Computed values

C9S (C2/m) by the RPA on formation and cohesion (on r2SCAN's orbitals) => ACFDT-RPA formation energy 0.14 eV atom⁻¹, cohesive energy E_coh from ACFDT-RPA 6.53 eV atom⁻¹
MgB2C2 (Pbcn) by the RPA on formation and cohesion (on r2SCAN's orbitals) => ACFDT-RPA formation energy -0.23 eV atom⁻¹, cohesive energy E_coh from ACFDT-RPA 5.58 eV atom⁻¹
CuNiF8 (Imm2) by the RPA on formation and cohesion (on r2SCAN's orbitals) => ACFDT-RPA formation energy -1.07 eV atom⁻¹, cohesive energy E_coh from ACFDT-RPA 2.40 eV atom⁻¹
Al2ZrO5 (Pmmn) by the RPA on formation and cohesion (on r2SCAN's orbitals) (remark: from hcp Zr) => ACFDT-RPA formation energy -3.39 eV atom⁻¹
B13As3 (P1) by the RPA on formation and cohesion (on r2SCAN's orbitals) => ACFDT-RPA formation energy -0.11 eV atom⁻¹, cohesive energy E_coh from ACFDT-RPA 5.19 eV atom⁻¹
mazorite (Ba3P2O8) by the RPA on formation and cohesion (on r2SCAN's orbitals) => ACFDT-RPA formation energy -3.16 eV atom⁻¹, cohesive energy E_coh from ACFDT-RPA 5.60 eV atom⁻¹ [observed: formation enthalpy -992 kcal/mol (298 K)]
Ga2Te3 (Imm2) by the RPA on formation and cohesion (on r2SCAN's orbitals) => ACFDT-RPA formation energy -0.40 eV atom⁻¹, cohesive energy E_coh from ACFDT-RPA 2.82 eV atom⁻¹ [observed: Ga2Te3 (F-43m): formation enthalpy -193 kJ/mol (298 K, calorimetry), cohesive energy 3.04 eV per atom (heats of formation)]
AlGaAg2Te4 (I-4) by the RPA on formation and cohesion (on r2SCAN's orbitals) => ACFDT-RPA formation energy -0.41 eV atom⁻¹, cohesive energy E_coh from ACFDT-RPA 2.94 eV atom⁻¹
CaC2 (I4/mmm) by the RPA on formation and cohesion (on r2SCAN's orbitals) => ACFDT-RPA formation energy -0.23 eV atom⁻¹, cohesive energy E_coh from ACFDT-RPA 5.48 eV atom⁻¹ [observed: formation enthalpy -62.7 kJ/mol (298 K)]
CoGa4Al (I4/mcm) by the RPA on formation and cohesion (on r2SCAN's orbitals) (remark: from ferromagnetic hcp Co) => ACFDT-RPA formation energy -0.18 eV atom⁻¹
LiI (Fm-3m) by the RPA on formation and cohesion (on r2SCAN's orbitals) => ACFDT-RPA formation energy -1.41 eV atom⁻¹, cohesive energy E_coh from ACFDT-RPA 2.72 eV atom⁻¹ [observed: formation enthalpy -270.3 kJ/mol (cubic, 298 K), cohesive energy 130 kcal/mol (heat of vaporization)]
InI (Cmcm) by the RPA on formation and cohesion (on r2SCAN's orbitals) => ACFDT-RPA formation energy -0.56 eV atom⁻¹, cohesive energy E_coh from ACFDT-RPA 2.39 eV atom⁻¹ [observed: formation enthalpy -0.601 eV/atom (298 K), cohesive energy 2.35 eV per atom]
Be3B2C (Pnma) by the RPA on formation and cohesion (on r2SCAN's orbitals) => ACFDT-RPA formation energy -0.10 eV atom⁻¹, cohesive energy E_coh from ACFDT-RPA 4.75 eV atom⁻¹
Ti4YLa4N10 (I4/mmm) by the RPA on formation and cohesion (on r2SCAN's orbitals) (remark: from hcp Ti) => ACFDT-RPA formation energy -1.52 eV atom⁻¹
In10SnS14 (Pm) by the RPA on formation and cohesion (on r2SCAN's orbitals) (remark: from white Sn) => ACFDT-RPA formation energy -0.69 eV atom⁻¹
rhombohedral Ni3Se2 by the RPA on formation and cohesion (on r2SCAN's orbitals) => ACFDT-RPA formation energy -0.28 eV atom⁻¹, cohesive energy E_coh from ACFDT-RPA 3.78 eV atom⁻¹ [observed: formation enthalpy -179.5 kJ/mol (298.15 K, direct reaction calorimetry)]
YNiSn (Pnma) by the RPA on formation and cohesion (on r2SCAN's orbitals) (remark: from white Sn) => ACFDT-RPA formation energy -0.79 eV atom⁻¹
L12 LaSn3 (Pm-3m) by the RPA on formation and cohesion (on r2SCAN's orbitals) (remark: from white Sn) => ACFDT-RPA formation energy -0.60 eV atom⁻¹ [observed: formation enthalpy -242.8 kJ/mol, or -0.6291 eV/atom (powder, direct calorimetry)]
Pt2NiSc2Si2 (Pbam) by the RPA on formation and cohesion (on r2SCAN's orbitals) => ACFDT-RPA formation energy -1.11 eV atom⁻¹, cohesive energy E_coh from ACFDT-RPA 5.71 eV atom⁻¹
chalcopyrite BeSiN2 by the RPA on formation and cohesion (on r2SCAN's orbitals) => ACFDT-RPA formation energy -1.36 eV atom⁻¹, cohesive energy E_coh from ACFDT-RPA 5.66 eV atom⁻¹
ordered CuI0.75Br0.25 (I-42m) by the RPA on formation and cohesion (on r2SCAN's orbitals) => ACFDT-RPA formation energy -0.34 eV atom⁻¹, cohesive energy E_coh from ACFDT-RPA 2.56 eV atom⁻¹
AlPO4 (I-4) by the RPA on formation and cohesion (on r2SCAN's orbitals) => ACFDT-RPA formation energy -2.86 eV atom⁻¹, cohesive energy E_coh from ACFDT-RPA 5.59 eV atom⁻¹ [observed: AlPO4 (hexagonal, P3121): formation enthalpy -1734 kJ/mol (298.15 K)]
SF2 (P42/mnm) by the RPA on formation and cohesion (on r2SCAN's orbitals) => ACFDT-RPA formation energy -0.48 eV atom⁻¹, cohesive energy E_coh from ACFDT-RPA 1.88 eV atom⁻¹
Ni3ZrSc2Si3 (P-6m2) by the RPA on formation and cohesion (on r2SCAN's orbitals) (remark: from hcp Zr) => ACFDT-RPA formation energy -0.80 eV atom⁻¹